{"compound": "the reaction W(C2H5)* → W* + C2H5* on W(110)", "method": "r²SCAN+rVV10//rev-vdW-DF2", "remark": "the same calculation in rev-vdW-DF2 missed its lab check", "Ea from the adsorbed reactant [eV]": 0.40}
{"compound": "HfF4(100)", "system": "ligand transfer F* + SiCl2(CH3)2 → Cl* + SiFCl(CH3)2, which hands Cl to a top Hf atom (originally bonded to 6 F), 1.52 nm² cell", "method": "RPBE//r²SCAN+rVV10", "remark": "not checked against measurements", "binding energy of the reactant on the surface before reaction (negative if bound) [eV]": 0.36, "energy of the separated products relative to the separated reactants [eV]": -0.05, "reaction energy before product desorption, relative to the separated reactants [eV]": 0.35, "E_des(product) [eV]": -0.41}
{"compound": "amorphous oxide with a metal composition of In:Ga:Zn = 3:1:2", "system": "O atom (neighbours Zn at 1.94 Å (which has 3 O), Zn at 1.97 Å (4 O), Zn at 1.99 Å (4 O), Zn at 2.00 Å (4 O); 3.18 Å from the defect) at an O vacancy (charge 0; the missing O was bonded to 1 In, 1 Ga and 2 Zn; nearest metals Ga at 1.8 Å, Zn at 1.9 Å, Zn at 2.4 Å, In at 2.5 Å and In at 3.4 Å)", "method": "r²SCAN ΔSCF", "remark": "not checked against measurements; a learned potential made the glass", "O 1s chemical shift in binding energy, referenced to the average of all O sites in the defect-free film [eV]": 0.24}
{"compound": "(100) face of β-ZrF4", "system": "ligand transfer F* + AlCl(CH3)2 → CH3* + AlFCl(CH3), which hands CH3 to a top Zr atom (originally bonded to 6 F), 1.54 nm² cell", "method": "transition-state theory on HSE06-D3(BJ)//r²SCAN+rVV10", "remark": "r2SCAN+rVV10 missed its lab check on barriers; a higher saddle may lie on the way; the barrier may be largely the molecule's release from another site; the products lie above the transition state", "common logarithm of the elementary-step rate constant in s⁻¹ at 150 °C, referenced to the adsorbed state": 1.4, "common logarithm of the elementary-step rate constant in s⁻¹ at 250 °C, referenced to the adsorbed state": 3.4, "common logarithm of the elementary-step rate constant in s⁻¹ at 350 °C, referenced to the adsorbed state": 4.9}
{"compound": "a-GaZnO (Ga:Zn = 2:1)", "system": "O atom (neighbours Ga at 1.89 Å (which has 3 O), Ga at 1.92 Å (4 O), Ga at 1.92 Å (4 O); 2.55 Å from the defect) at an O vacancy (charge +1; the missing O was bonded to 2 Ga and 1 Zn; nearest metals Ga at 1.4 Å, Ga at 1.8 Å, Zn at 2.6 Å, Ga at 3.5 Å and Zn at 3.6 Å)", "method": "r2SCAN", "remark": "a learned potential made the glass; this form is never the stable one in HSE06", "s-projected atomic spin population (PAW sphere) [electrons]": 0.006, "atomic p spin population (PAW sphere) [electrons]": 0.060}
{"compound": "the gas-phase protolysis Rh(CH2CHCH2)3 + (CH3)3CNH2 → Rh((CH3)3CNH)(CH2CHCH2)2 + CH3CHCH2", "method": "transition-state theory with Eckart tunneling on PBE0-D3(BJ)//ωB97X-D3(BJ)", "remark": "the same calculation in ωB97M-V missed its lab check on rates", "log10 of the high-pressure-limit rate constant (cm³ molecule⁻¹ s⁻¹) at 100 °C": -27.4, "log10 of the high-pressure-limit rate constant (cm³ molecule⁻¹ s⁻¹) at 200 °C": -25.1, "log10 of the high-pressure-limit rate constant (cm³ molecule⁻¹ s⁻¹) at 300 °C": -23.5, "log10 of the high-pressure-limit rate constant (cm³ molecule⁻¹ s⁻¹) at 400 °C": -22.4}
{"compound": "dissociation of adsorbed HCO into adsorbed CO and H on Mo(111)", "method": "r²SCAN+rVV10//rev-vdW-DF2", "remark": "not checked against measurements", "ΔrE for separately adsorbed species [eV]": -0.62}
{"compound": "reaction AlBr⁺(g) → Al(g) + Br⁺(g)", "method": "ωB97M-V//ωB97X-D3(BJ)", "remark": "not checked against measurements", "D(0 K) [eV]": 7.15}
{"compound": "clean ruthenium (0001) surface", "system": "reaction Ru(EtCp)2 → C14H17Ru* + H* (by C-H scission; Ru(EtCp)2 = bis(ethylcyclopentadienyl)ruthenium) at a full inhibitor layer of aniline (bound by aniline → C6H6N* + ½ H2; 1.9 per nm²), 1.57 nm² cell", "method": "optB88-vdW//r²SCAN+rVV10", "remark": "not checked against measurements", "apparent barrier (transition state vs. separated reactants) [eV]": -0.57, "activation barrier from the adsorbed state [eV]": 0.59, "ΔETS = ETS(with inhibitor) − ETS(without inhibitor), best site on each surface [eV]": 1.11, "reaction energy from the separated reactants to the adsorbed products [eV]": -1.29}
{"compound": "gaseous GaClI2", "system": "name: chlorodiiodogallium", "method": "binary-encounter-Bethe (BEB) theory on Hartree-Fock orbitals with an ωB97M-V threshold", "remark": "not checked against measurements", "kiz (Maxwellian, Te = 2 eV) [m³/s]": 5.5e-16, "kiz (Maxwellian, Te = 3 eV) [m³/s]": 4.4e-15, "kiz (Maxwellian, Te = 5 eV) [m³/s]": 2.7e-14, "kiz (Maxwellian, Te = 10 eV) [m³/s]": 1.3e-13}
{"compound": "CClI⁺ formation from gas-phase CClBrI (e⁻ + CClBrI → CClI⁺ + Br + 2e⁻)", "method": "PBE0-D3(BJ)//ωB97X-D3(BJ)", "remark": "not checked against measurements", "0 K thermochemical limit for the reaction [eV]": 10.99}
{"compound": "amorphous InGaZnO4", "system": "O atom (bonded to 1 In, 2 Ga and 1 Zn; 2.75 Å from the defect) at interstitial H (charge -1; as H on metal; nearest metals Ga at 1.6 Å, Ga at 2.6 Å, In at 2.7 Å, Zn at 2.9 Å and Ga at 3.0 Å)", "method": "HSE06 on r²SCAN geometries", "remark": "such values missed their lab check; a learned potential made the glass; usually not the lowest form at this charge", "¹⁷O NMR quadrupolar coupling parameter C_Q [MHz]": 2.45}
{"compound": "gaseous GaMe(NMe2)2", "system": "name: bis(dimethylamido)(methyl)gallium", "method": "B2GP-PLYP-D3(BJ)//ωB97X-D3(BJ)", "vertical IE [eV]": 7.45}
{"compound": "interstitial C at the coincidence interface of B20 CoSi(001) with N-terminated TiN(111)", "system": "one solute atom per 1.15 nm², matched at 6:15 surface cells, rotated by 0°, TiN strained by 1.5% and -2.4%", "method": "PBEsol", "remark": "the same calculation in r2SCAN missed its lab check; an idealized interface, with no sites tried inside the TiN; the interface was relaxed in a higher electronic state", "free-surface minus interface segregation energy per solute atom (Rice-Wang, negative = embrittling), with the solute on the CoSi fracture surface [eV]": 1.13}
{"compound": "tetragonal CuAl2 (copper dialuminide)", "space_group": "I4/mcm, #140", "system": "iron substitutional on copper (FeCu)", "method": "r2SCAN", "q_Bader(Fe) [e]": -3.30, "local magnetic moment on Fe [μ_B]": 1.26, "Ω_rel [Å^3]": -1.8, "nearest Fe–Cu separation [Å]": 2.44, "nearest Fe–Al separation [Å]": 2.48}
{"compound": "orthorhombic PdF2 (palladium(II) fluoride)", "space_group": "Pbca, #61", "method": "optB88-vdW//rev-vdW-DF2", "remark": "not checked against measurements; counts from a falsely ferromagnetic state of an element; open d shells are described poorly without a U", "E_form [eV atom⁻¹]": -1.25, "experiment": "PdF2 (P42/mnm): formation enthalpy = -495 kJ/mol (at 298 K, by solution calorimetry)"}
{"compound": "Hf0.5Zr0.5O2 in the tetragonal P42/nmc phase with 6.25% silicon substitution on the cation sublattice", "system": "clamped to the polar phase's (001) plane at +1% biaxial strain, in its own lowest orientation, one quasi-random Hf15Zr15Si2O64 cell", "method": "PBEsol", "remark": "the same calculation in r2SCAN+rVV10 missed its lab check; the tetragonal cell is distorted, and is tetragonal only on average", "relative energy ΔE (vs. monoclinic film) [meV per formula unit]": 31.4}
{"compound": "SiO2 in a low-density amorphous state", "system": "one CH4 molecule, at one cell's bottleneck, in a ring of 8 Si and 8 O atoms, centred 2.62 Å from the nearest atom of the undisturbed glass, closest contact H to O 2.31 Å", "method": "r²SCAN on r²SCAN+rVV10 geometries", "remark": "not checked against measurements; the glass is a bond-switching model", "energy barrier for permeation from the gas phase to the highest saddle point on the most favourable path through the glass [eV]": 0.33, "diffusion barrier (highest point on the lowest-barrier path through the glass, relative to the lowest-energy site) [eV]": 0.46}
{"compound": "bare C54-TiSi2(001)", "system": "surface Ti atom (bonded to 8 Si, and to Cl of the adsorbate; level with the adsorbate-free surface's top heavy atom; one of 2 alike) beside intact adsorbed SiCl4, coverage 0.64 per nm²", "method": "RPBE ΔSCF on r²SCAN+rVV10 geometries", "remark": "its lab check passed, but had no case like this; the thin slab distorts; the surface is metastable, as it has a lower form; at best metastable, as a reacted form is lower", "Ti 2p3/2 CLS relative to the substrate component [eV]": 0.42}
{"compound": "Zn-Nb codoped zincblende GaN with 4.17% and 2.08% of the cations replaced, respectively", "system": "stress-free, one quasi-random Ga45Zn2NbN48 cell", "method": "HSE06 on r²SCAN+rVV10 geometries", "remark": "not checked against measurements", "valence band offset relative to the wurtzite phase (anion-aligned) [eV]": 0.39, "conduction band minimum relative to that of the wurtzite phase, anion-aligned [eV]": -0.21}
{"compound": "polar Pca2₁ phase of Hf0.5Zr0.5O2 with 6.25 cat.% Sc and 3.12 cat.% W", "system": "stress-free, one quasi-random Zr15Hf14Sc2WO64 cell", "method": "r2SCAN", "remark": "not checked against measurements", "ε∞ (mean)": 4.94}
{"compound": "gaseous Rh(NH2)(chd)⁻", "system": "anion of: amido(1,3-cyclohexadiene)rhodium", "method": "ωB97M-V//ωB97X-D3(BJ)", "multiplicity of the most stable spin state": 2}
{"compound": "a-InGaO (In:Ga = 1:5)", "system": "O atom (bonded to 1 In and 2 Ga; 3.23 Å from the defect) at an O vacancy holding one H (charge -1; as H on metal; the missing O was bonded to 3 Ga; nearest metals Ga at 2.1 Å, Ga at 2.2 Å, Ga at 2.3 Å, Ga at 3.1 Å and Ga at 3.7 Å)", "method": "LAK on r²SCAN geometries", "remark": "such values missed their lab check; a learned potential made the glass; metals trap two of the electrons, and in HSE06 such forms are almost never as stable as charge +1; includes a lasting rearrangement of the glass", "¹⁷O NMR quadrupolar coupling parameter C_Q [MHz]": 3.19}
{"compound": "wurtzite aluminum nitride", "space_group": "P63mc, #186", "system": "hydrogen-vacancy pair (H(i)–Va(N)), charge +2, atom: Al with 3 N at 1.83 to 1.84 Å, 2.0 Å from the defect", "method": "HSE06 ΔSCF on r²SCAN geometries", "remark": "such values missed their lab check, which had only other elements; the H fills the vacancy", "Al 2p core-level binding energy shift from the defect-free crystal [eV]": 1.69}
{"compound": "monoclinic (P21/c) HfO2 with Ba on 3.12% of the cation sites and compensating vacancies on 1.56% of the O sites", "system": "clamped to the polar phase's (111) plane at +2% biaxial strain, in its own lowest orientation, one quasi-random Hf31BaO63 cell", "method": "r2SCAN", "remark": "not checked against measurements", "ΔE relative to the polar Pca2_1 film [meV per formula unit]": -13.6}
{"compound": "gas-phase reaction Al(EtCp) → AlH + cyclo[C(CHCH3)CHCHCHCH]", "method": "transition-state theory on CCSD(T)//PBE0-D3(BJ) with Lindemann falloff", "remark": "the same calculation in ωB97M-V missed its lab check on main-group rates; the saddle lies below the separated products", "decadic logarithm of the maximum rate coefficient in s⁻¹ at 300 °C in 100 Pa of N2": -7.2}
{"compound": "surface-hydroxylated (0001) α-Al2O3 (areal density of bridging OH = 15.3 nm⁻²)", "system": "C atom (bonded to 3 H and O; one of 4 alike) of intact adsorbed Hf(OMe)4, coverage 0.73 per nm²", "method": "PBEsol ΔSCF on r²SCAN+rVV10 geometries", "remark": "not checked against measurements", "C 1s binding energy shift relative to C bonded to 3 H and O in gas-phase Hf(OMe)4 [eV]": -2.04}
{"compound": "free-standing slab model of the (101) surface of polar orthorhombic Pmn2_1 HfO2 containing 6 cation layers", "system": "indexed on a 3.4 × 5.1 × 3.8 Å cell, bare, faces named by its polarization as cut", "method": "HSE06 on r²SCAN+rVV10 geometries", "remark": "not checked against measurements", "bulk energy of the parent phase with respect to monoclinic P21/c bulk [meV per cation]": 135.6}
{"compound": "hexagonal gallium nitride", "system": "interstitial tungsten (W(i)), charge +4", "method": "r2SCAN", "Ga Bader charge (one atom, 3.0 Å from the defect center) [e]": 1.62, "average partial charge from Bader analysis of 2 gallium atoms 3.6 Å away from the defect center [e]": 1.64, "N Bader charge (one atom, 3.7 Å from the defect center) [e]": -1.59}
{"compound": "tetragonal strontium titanate", "system": "vacant titanium site (VTi), charge -1, spin 1/2, about C1 symmetry, nucleus: O with 2 Ti at 1.86 to 2.06 Å and 3 Sr at 2.70 to 2.84 Å, 2.9 Å from the atom with the most spin", "method": "HSE06", "remark": "this charge is never the stable one; the state is in doubt; some of the distortion may be the host's own", "PAW-sphere p spin population of the atom [electrons]": 0.014}
{"compound": "polar orthorhombic (Pca21) ZrO2 with Sn on 12.5% of the cation sites", "system": "stress-free, one quasi-random Zr28Sn4O64 cell", "method": "r²SCAN+rVV10", "remark": "not checked against measurements", "a lattice parameter [Å]": 5.285, "unit-cell dimension along the b axis [Å]": 5.051, "c-axis length [Å]": 5.086}
{"compound": "β-Si3N4 (0001) with surface densities of 6.0 nm⁻² for NH2 and 6.0 nm⁻² for NH", "system": "surface N atom (bonded to 3 H and Si; donating an H bond to Br, donating an H bond to N; level with the adsorbate-free surface's top heavy atom) beside reacted HBr (split into Br (with no bond to the surface) and H (on N)), coverage 0.67 per nm²", "method": "r²SCAN ΔSCF on r²SCAN+rVV10 geometries", "remark": "its lab check passed, but had no case like this; other products may be lower", "N 1s XPS peak position on a binding-energy scale zeroed at the adsorbate-free surface's vacuum level and calibrated with one measured line [eV]": 403.96, "N 1s CLS relative to the substrate component [eV]": 3.54, "initial-state contribution to the N 1s core-level shift relative to the substrate peak [eV]": 2.64, "N 1s final-state shift vs. the substrate line [eV]": 0.90}